Simulation summary

Calculations on Ba2BiTaO6 in P4/mmm, No. 123 (at 5 GPa) with r2SCAN meta-GGA yield a theoretical energy band gap of 0.00 eV. In experiments on Ba2BiTaO6 (R-3), the band gap is 3.2 eV (film, 40 nm, optical absorption).

With DFT (PBE), we obtain for InB2N3 in Cm (+4.5% shear strain between [100] and [010]) an energy relative to the unstrained structure of 9.660 meV per atom and a shear stress of 6.210 GPa.

With DFT (PBEsol), we obtain for orthorhombic PtGe (remark: without LO-TO splitting) a highest-frequency Γ mode without LO–TO splitting of 252 cm-1.

With SevenNet-l3i5 (machine-learned potential), we obtain for La2O2Se in P-3m1, No. 164 a V/N of 20.9 A^3/atom. In experiments on La2O2Se (P-3m1), the volume is 20.44 Å³/atom (diffraction).

Calculations on Ta2O5 in Cmmm (+2% biaxial strain in the (100) plane) with DFT (PBEsol) yield a theoretical energy band gap of 2.11 eV. Experiment gives unstrained Ta2O5 (phase not stated) a band gap of 3.9 eV.

Calculations on AuInCr4S8 in F-43m, No. 216 with DFT-LDA yield an electronic density of states near the Fermi level (within about 0.4 eV) of 0.208 states/eV per atom, a spin polarization near EF of 22.90 % and a highest spin moment of any atom of 2.835 Bohr magnetons.

With PET-MAD-S 1.6+D3(BJ) (machine-learned potential), we obtain for CaZnAsI in R3m (remark: doubtful: it relaxed to a cell whose proportions differ from the given one's by over 8%) an elastic constant C44 of 3.18 GPa.

With DFT (PBEsol), we obtain for SnGeO4 in Cmmm (remark: doubtful) an average high-frequency dielectric constant of 4.663.

With PET-OMat-S (machine-learned potential), we obtain for TiV3Co4Si4 in Pm, No. 6 a V/N of 12.3 A^3/atom.

With DFT (PBE), we obtain for LiZnP in F-43m a V/N of 15.9 A^3/atom. Measurements on it find a volume of 16.08 Å³/atom (diffraction).

With RPBE, we obtain for wurtzite ZnTe a V/N of 30.6 A^3/atom. Experimentally, it has a volume of 27.59 Å³/atom (diffraction).

Calculations on cubic GeTe in Fm-3m, No. 225 with r2SCAN meta-GGA yield a polycrystalline shear modulus in the Voigt-Reuss-Hill approximation of 46.19 GPa, an isotropic Young's modulus in the Voigt–Reuss–Hill (VRH) scheme of 107.5 GPa, an elastic constant C11 of 163.6 GPa, an elastic constant C12 of -1.98 GPa, an elastic constant C44 of 30.60 GPa and a polycrystalline Poisson's ratio ν (Hill average) of 0.163. Experiment gives GeTe (R3m) a shear modulus of 23.4 GPa (ultrasonic pulse-echo time of flight), a Young's modulus of 50.9 GPa (resonant ultrasound spectroscopy at room temperature) and a Poisson's ratio of 0.27 (resonant ultrasound spectroscopy at room temperature).

With r2SCAN meta-GGA, we obtain for GeSi3 in C2, No. 5 (remark: doubtful) an electronic density of states near the Fermi level (within about 0.2 eV) of 0.055 states/eV per atom.

Calculations on LaPdRuSn2 in I-4m2, No. 119 (+0.8% uniaxial strain along [001]) with PET-OMAD-S (machine-learned potential) yield a V/N of 21.9 A^3/atom.

With HSE06 hybrid DFT, we obtain for MgHfO3 in I4/mcm, No. 140 a theoretical energy band gap of 3.57 eV.

Calculations on high-temperature hexagonal CsCuCl3 with DFT (PBEsol) yield a magnetic moment of 0.20 μB/atom.